According to PBE+U, GdCuO2 (Ibam) has a largest local magnetic moment (spin contribution) of 6.860 μB.
According to PBE, Ag4V3Si6 (I4/mmm, No. 139) has a largest local magnetic moment (spin contribution) of 0.950 μB.
At the HSE06 level, WReS3Se (P3m1, No. 156) shows a largest local magnetic moment (spin contribution) of 0.545 μB.
At the r²SCAN level, Ni2Rb3KO4 (Amm2, No. 38) ((001) in-plane biaxial strain of -2.4%) shows a largest local magnetic moment (spin contribution) of 1.280 μB.
According to PBEsol, CoMnF2Cl2 (Cmmm, No. 65) has a largest local magnetic moment (spin contribution) of 4.296 μB.
According to PBE+U, W2NiLi2O8 (P-1, No. 2) has a largest local magnetic moment (spin contribution) of 1.800 μB. Measurements on it find an ordered moment of 1.8 μB (triclinic, for Ni, 1.5 K, neutron powder diffraction).
According to PBEsol+U, RuCrO3 (R3c, No. 161) (remark: not the ground state) has a largest local magnetic moment (spin contribution) of 2.395 μB.
At the r²SCAN level, CdMnSe2 (Cm) (+2.25% uniaxial strain along [001]) shows a largest local magnetic moment (spin contribution) of 4.234 μB.
At the WC level, rutile nickel fluoride (P42/mnm, No. 136) (remark: not the ground state) shows a largest local magnetic moment (spin contribution) of 1.705 μB. Experiment gives it an ordered moment of 2 μB (rutile, for Ni).
According to r²SCAN, Sr5Ni2BiO10 (I4/mmm) has a largest local magnetic moment (spin contribution) of 0.880 μB.
According to PBEsol0, Cu2SrB2O6 (I4/mcm, No. 140) (remark: not the ground state) has a largest local magnetic moment (spin contribution) of 0.696 μB.
According to LDA, VSc2S4Cl2 (I4/mmm, No. 139) has a largest local magnetic moment (spin contribution) of 1.438 μB.